DFT results

Crystal & Space group & Case & Functional & Remark & V/N [Å³/atom] & experimental value \\
\hline
SnZrSr$_{2}$O$_{6}$ & #87 & - & rigid-ion Morse (force field) & - & 13.7 & - \\
MoSeTe & #156 & P3m1-type order, 7% pairs of dissimilar atoms & LDA & - & 22.1 & - \\
In$_{2}$KCSb & #99 & - & r²SCAN & - & 28.2 & - \\
Al$_{2}$GaP$_{2}$N & #156 & - & PBEsol+D3(BJ) & - & 16.6 & - \\
B2 CdSr & - & - & CHGNet 0.3.0 (machine-learned potential) & - & 33.9 & volume = 32.07 Å³/atom (diffraction) \\
Hg$_{4}$PbSe$_{5}$ & #139 & P = 3 GPa & optB88-vdW & - & 24.4 & - \\
Cd4Hg2SeTe5 & P3m1 & - & Stillinger-Weber (force field) & - & 32.8 & - \\
Pb2ZrTiO6 & P4mm & - & SevenNet-0 (machine-learned potential) & - & 14.4 & - \\
CuSb$_{4}$AlTe$_{8}$ & #12 & -2% uniaxial strain parallel to [010] & LDA & - & 27.7 & - \\
B-tantalum pentoxide & #15 & - & LAK & - & 12.2 & Ta2O5 (Pmmm): volume = 12.73 Å³/atom (diffraction) \\
Cd2AsBr & R3m, No. 160 & at 2 GPa & PBE & - & 30.4 & - \\
Ga3AlN4 & Pm & +1% biaxial strain in the (001) plane & GFN1-xTB (tight binding) & - & 13.0 & - \\
hexagonal close-packed zirconium & - & - & r²SCAN & - & 23.5 & volume = 23.28 Å³/atom (diffraction) \\
rock-salt MgS & Fm-3m & at 5 GPa & PET-OMAD-S (machine-learned potential) & - & 16.4 & MgS (Fm-3m) at ambient pressure: volume = 17.61 Å³/atom (diffraction) \\
TiHfSi$_{4}$ & #38 & - & SevenNet-0 (machine-learned potential) & - & 15.5 & - \\
AgCu & P4/mmm & -3% uniaxial strain along [001] & LDA & - & 13.5 & - \\
CdSiP2 & P3m1 & - & LDA & - & 20.9 & - \\
Ga$_{5}$InP$_{3}$As$_{3}$ & #8 & - & PET-OMat-S (machine-learned potential) & - & 23.2 & - \\
InGaAl2N4 & P-42m & - & PET-OMAD-S+D3(BJ) (machine-learned potential) & - & 11.6 & - \\
antiperovskite PbCa$_{3}$O & - & - & PBE+D3 & doubtful & 22.6 & volume = 22.77 Å³/atom (diffraction) \\
Cd$_{2}$PH & #187 & P = 6 GPa & PBEsol & - & 18.7 & - \\
W$_{4}$S$_{5}$Se$_{3}$ & #8 & +0.5% uniaxial strain parallel to [001] & PET-MAD-S 1.6+D3(BJ) (machine-learned potential) & - & 19.0 & - \\
Co$_{6}$NbTa & #187 & +2.4% uniaxial strain parallel to [1-100] & PBEsol & - & 11.6 & - \\
iridium monosilicide & #221 & P = 1.5 GPa & MACE-MPA-0 (machine-learned potential) & - & 13.2 & IrSi (Pnma) at ambient pressure: volume = 13.99 Å³/atom (diffraction) \\